Calculated properties

formula & space group & case & theory & remark & result & lab value \\
\hline
ordered Sn0.5Si0.5PbO4 & No. 71 & - & hybrid DFT (HSE06) & - & theoretical bandgap energy 1.67 eV & - \\
In2Te & No. 63 & (100) biaxial strain, ε_∥ = +2%, ε_⊥ = 0 & DFT (PBEsol) & - & density of electronic states g(E) within roughly 0.2 eV on either side of the Fermi level 0.415 states/eV per atom; E(ε) − E(0) 5.033 meV per atom; mean in-plane stress σ_∥ (positive = tensile) 1.317 GPa & - \\
ordered ZnSe0.5Te0.5 & No. 156 & - & DFT (PBEsol) & - & elastic tensor component C13 32.10 GPa; elastic tensor component C33 110.2 GPa; elastic tensor component C44 20.94 GPa; Poisson's ratio (Voigt–Reuss–Hill average) 0.303; isotropic aggregate V_P 4.010 km s⁻¹; transverse sound velocity v_t of the polycrystalline aggregate 2.130 km s⁻¹ & - \\
ordered In0.5Ga0.25Al0.25Sb0.75As0.25 & No. 1 & - & DFT (PBEsol) & - & B_0 50 GPa & - \\
ordered Mg0.2Hg0.8S0.2Te0.8 & No. 119 & under an applied pressure of 3 GPa & hybrid DFT (HSE06) & - & theoretical lowest direct bandgap 0.659 eV & - \\
YTi3 & P63/mmc & on the lattice of YZr3 & DFT (PBEsol) & - & density of electronic states g(E) within roughly 0.2 eV on either side of the Fermi level 1.795 states/eV per atom & - \\
HfTaW & Imma & - & DFT (r2SCAN) & - & formation enthalpy -0.07 eV/atom & - \\
Cu5F8In & No. 82 & - & vdW-DF2 & doubtful: it relaxed to a cell whose proportions differ from the given one's by over 8% & density of electronic states g(E) within roughly 0.4 eV on either side of the Fermi level 0.915 states/eV per atom & - \\
LaTaO4 & Cmc21 & -2.4% biaxial strain in the (010) plane & PET-MAD-S 1.6 (machine-learned potential) & - & E(ε) − E(0) 19.55 meV per atom; mean in-plane stress σ_∥ (positive = tensile) -9.934 GPa & - \\
K4PdP2S8 & P-1 & - & hybrid DFT (HSE06) & - & unit-cell edge length a 6.494 Å; lattice constant b 7.006 Å; c lattice constant 9.177 Å; density ρ 2.339 g/cc; average nearest-neighbor distance 2.364 Å & a = 6.38, b = 6.897, c = 8.999 Å (on the paper's own axes) \\
BLaN2 & No. 166 & - & hybrid DFT (HSE06) & - & theoretical bandgap energy 3.73 eV & - \\
Al4Li3SiSr2 & No. 115 & - & MACE-MPA-0 (machine-learned potential) & - & lowest zone-centre optic mode frequency (negative when imaginary) 66.27 cm^-1 & - \\
TiWVC3 & P3m1 & +1% biaxial strain in the (10-10) plane & rev-vdW-DF2 & - & density of electronic states g(E) within roughly 0.2 eV on either side of the Fermi level 0.489 states/eV per atom & - \\
MgTiIrZn & F-43m & - & DFT (r2SCAN) & - & mean atomic volume 15.1 Å³ per atom & - \\
3R-CuGaO2 & - & - & AM05 & - & mean atomic volume 11.0 Å³ per atom & volume = 11.32 Å³/atom (diffraction) \\
BaLiSb & No. 129 & - & LMBJ & doubtful & m_e* 0.59 m_e & - \\